Computed values

According to r²SCAN+rVV10, MgCd2As2 (I4_1/acd) has a magnetic moment per atom of 0.00 μB per atom.

At the DFT-PBEsol level, AgO (C2/c) shows an average volume per atom of 14.7 Å^3/atom. In experiments on AgO (C2/c), the volume is 13.33 Å³/atom (diffraction).

According to DFT-r2SCAN, BeGa4S7 (C2) has a magnetic moment per atom of 0.00 μB per atom.

At the r²SCAN, from the Fermi surface level, Ba2TiNb4O9 (P4/mmm) shows a directionally averaged Drude plasma energy of 2.36 eV.

According to DFT-r2SCAN, Li2Ba3ZrSi2O8(SO4)2 (P-3) has a D_calc of 3.92 g/cm³ and a crystal binding energy relative to isolated atoms of 5.66 eV atom⁻¹.

At the DFT-r2SCAN level, Na3AlF6 (R3) (remark: without LO-TO splitting) shows a highest-frequency Γ mode without LO–TO splitting of 581 cm-1. Measurements on Na3AlF6 (P21/c) find a highest zone-centre phonon of 608 cm⁻¹ (powder, 295 K, ATR infrared).

At the DFT-r2SCAN level, the (5 1 0) facet of Y2Zr3Ru2 (C2/c) shows a work function of 3.55 eV.

According to DFT-r2SCAN, Co2AlB2 (Cmmm) has an average volume per atom of 8.8 Å^3/atom.

According to r²SCAN+U, the (100) surface of K5CuO4 (P-1) has a surface energy of 0.35 J m⁻².

According to r²SCAN, with HSE06's ε∞, Ba2InUS6 (P2_1/c) has a highest Γ-point phonon frequency including LO–TO splitting of 381 cm-1 and a largest principal refractive index of 2.52.

According to DFT-r2SCAN, Hf3CO4 (Cmcm) has a static k value of 15.6.

At the r²SCAN+rVV10 level, SbSiSe3 (R-3) shows a magnetic moment per atom of 0.00 μB per atom.

At the DFT-r2SCAN level, CoFe2Se2S (Pmmn) shows a theoretical direct gap E_g^dir of 0.81 eV.

At the DFT-HSE06 level, Cs2MgCdBr6 (Fm-3m) shows a theoretical direct gap E_g^dir of 2.86 eV.

According to DFT-r2SCAN, the (11-23) surface of YCu3S3 (R-3) has a surface energy of 0.44 J m⁻².

According to rev-vdW-DF2, Na8Pd4TeS7 (Cm) has a magnetic moment per atom of 0.00 μB per atom.

At the DFT-r2SCAN level, Ba7Bi8O24 (Pm-3m) shows an optical transmission window width above the lowest-energy plasmon of 0.57 eV, a width of the hyperbolic energy window of 0.00 eV, a C* value in CIELAB colour space of 21, a lightness in CIE L*a*b* colour space of 31, an a* value of -10 and a CIELAB b* of -19.

At the DFT-r2SCAN level, AlS (Pnma) shows a compression modulus of 25 GPa.

According to DFT-r2SCAN, Lu2CN (P4/mmm) has a D_calc of 11.28 g/cm³, a decomposition energy (negative if stable) of 155 meV per atom, a crystal binding energy relative to isolated atoms of 6.40 eV atom⁻¹ and a DOS at the Fermi level of 0.41 per eV per atom.

At the DFT-r2SCAN level, rock salt LuSe shows a compression modulus of 93 GPa.

According to r²SCAN+U, Mo2O3 (Pbcn) has a shear modulus G of 71 GPa and an E of 191 GPa.

At the r²SCAN+rVV10 level, the (01-13) facet of SrCaIn4Sb2As2 (P-3m1) shows a surface energy of 0.71 J m⁻².

At the r²SCAN+rVV10 level, Cs3In5Cl12 (Im-3m) shows a spin polarization P of the electric current (P < 0 for minority spin) of 0.00 %, a root mean square Fermi velocity of 7.85 10⁵ m/s, a lowest plasma frequency ω_p along any direction of 2.99 eV, an electron mean free path–resistivity product λρ_0 of 46.2 10⁻¹⁶ Ω m², a ρλ along the best axis of 46.2 10⁻¹⁶ Ω m² and a resistivity × electron MFP, worst axis of 46.2 10⁻¹⁶ Ω m².

At the DFT-r2SCAN level, B1 CaTe shows an average volume per atom of 32.5 Å^3/atom. Experimentally, it has a volume of 31.93 Å³/atom (diffraction).

According to DFT-r2SCAN, ErMgHg2 (Fm-3m) has a ρ_ph(300 K) along the best-conducting direction (r2SCAN) of 9.78 μΩ-cm, a ratio of the largest to the smallest principal resistivity calculated with r2SCAN of 1.00, an electrical resistivity due to phonon scattering at 77 K, calculated with Ziman's formula and the r2SCAN functional of 2.11 μΩ-cm, a temperature coefficient of the phonon-limited resistivity at 300 K in r2SCAN of 0.343 % per K, a τ_Drude(300 K) of 13.2 fs and an unscreened plasma frequency ω_p from the r²SCAN functional of 6.15 eV.

According to DFT-r2SCAN, LiSrO (P4/nmm) has a lowest plasma energy ħω_p over all polarisations of 0.45 eV, a ratio of the two largest principal plasma energies (smaller/larger) of 1, a flat-surface absorptance averaged over the solar spectrum of 54 %, a luminous transmittance in daylight (10 nm film) of 73 %, a −ε_1/ε_2 at 633 nm of 0.00 and a spectral reflectance at 633 nm of 36 %.

At the DFT-r2SCAN level, Mg2HfB6 (P6/mmm) shows a shear modulus G of 143 GPa and an E of 337 GPa.

According to DFT-HSE06, Na4CaP14 (R-3) has a magnetic moment per atom of 0.00 μB per atom.

According to DFT-r2SCAN, the (10-11) facet of PdPo (P6_3/mmc) has a work function of 4.58 eV.

According to r²SCAN+rVV10, MgHgCd (I4mm) has an average volume per atom of 20.9 Å^3/atom.

According to DFT-r2SCAN, Cu2In2Mo9Se11 (C2/c) (temperature: 300) has a fractional four-phonon contribution to the inverse lifetime of heat-carrying phonons at 300 K from Boltzmann transport theory at the r2SCAN level of 21.8 % and a phonon mean free path at 50% cumulative lattice thermal conductivity at 300 K (BTE, r2SCAN) of 4.3 nm.

According to DFT-r2SCAN, the (1 0 0) facet of Au2Be (Pnnm) (remark: perhaps lowered by a distortion) has a surface energy of 0.85 J m⁻².